formula & symmetry & system & theory & atomic volume [Å³ per atom] & expt. \\
\hline
ScZnAlO4 & R3m & -1.2% uniaxial strain along [0001] & PBEsol & 11 & - \\
RuLuCsH$_6$ & No. 216 & - & PBEsol & 12 & - \\
CuNiO2 & Pmmm & - & SevenNet-0 (machine-learned potential) & 9 & - \\
ZrSi & No. 221 & - & LDA & 17 & ZrSi (Cmcm): volume 17.49 Å³/atom (diffraction) \\